DFT results

monoclinic LuTaO4 (C2/m) / r2SCAN+rVV10 / volume: 14.6 Å³/atom [measured: LuTaO4 (P2/c): volume 11.92 Å³/atom (diffraction)]
monoclinic Cd3Pb5Sn2Se4Te6 (C2) / r2SCAN / formation energy: -0.47 eV/atom
monoclinic Ca3Au2Ga7 (C2/m), Hf_Ca center (16-fold site), on 1 of 9 sublattice sites / r2SCAN / substitution energy: 0.83 eV
cubic Pt7Sb (Fm-3m), neutral V_Pt center (next to 10 Pt and 2 Sb), in the platinum-rich limit, using a cell of 32 atoms / rev-vdW-DF2 (remark: doubtful: it includes the strain energy of another functional's geometry) / formation energy: 0.26 eV
Nb2V3Rh (P63/mmc) / PET-OMat-S (machine-learned potential) / formation energy: -0.23 eV/atom
triclinic MgCdZn4S2Se4 (P1) / SevenNet-l3i5 (machine-learned potential) / formation energy: -0.81 eV/atom
HfFeGe (P4/nmm), neutral Hf interstitial, 24-atom cell / PBEsol+DMFT / largest lasting moment of a d shell in the paramagnet: 0.258 μB / largest instantaneous moment of a d shell: 1.721 μB
hexagonal Nb4B2SnS(11-20) (P-6m2), thickness t = 8.2 Å / PBEsol / surface energy: 2.70 J/m2
hexagonal Ti2SiN (P63/mmc), neutral N_Si center, 32-atom supercell / r2SCAN / mean outward shift of the defect site's first shell of neighbours: -0.012 Å / largest shift of a host atom: 0.113 Å
monoclinic YAgS2(001) (C2/m), thickness t = 12.2 Å / LDA / ionization potential: 5.54 eV
monoclinic ordered AlAs0.375Sb0.625 (Pm), P_Sb center (site 2 of 4), on 1 of 20 sublattice sites / HSE06 / substitution energy: -0.62 eV
rhombohedral Co3Te4 (R-3m), neutral V_Co center (next to 6 Te), 28-atom supercell / PBEsol+DMFT / largest lasting moment of a d shell in the paramagnet: 0.470 μB / largest instantaneous moment of a d shell: 1.484 μB
tetragonal CoPt2(001) (I41/amd), thickness t = 11.4 Å / r2SCAN / mean distance to the nearest neighbour: 2.677 Å / distance between the film's outermost nuclei: 9.656 Å / shortest distance between two atoms: 2.627 Å
Ni2CuAl (I-4m2), Au substituting for Ni (site 1 of 2), 1 in 16 / PBEsol / substitution energy: 0.32 eV
trigonal Li2ZrF6(10-10), thickness t = 12.9 Å / r2SCAN+rVV10 / ionization potential: 9.26 eV
kutnahorite (CaMnC2O6), La_Ca center, on 1 of 4 sublattice sites / HSE06 / calculated widest gap near the Fermi level: 4.543 eV / calculated gap between filled and empty levels: 0.000 eV / net spin moment of the cell: 19 μB / largest spin moment on one atom: 4.572 μB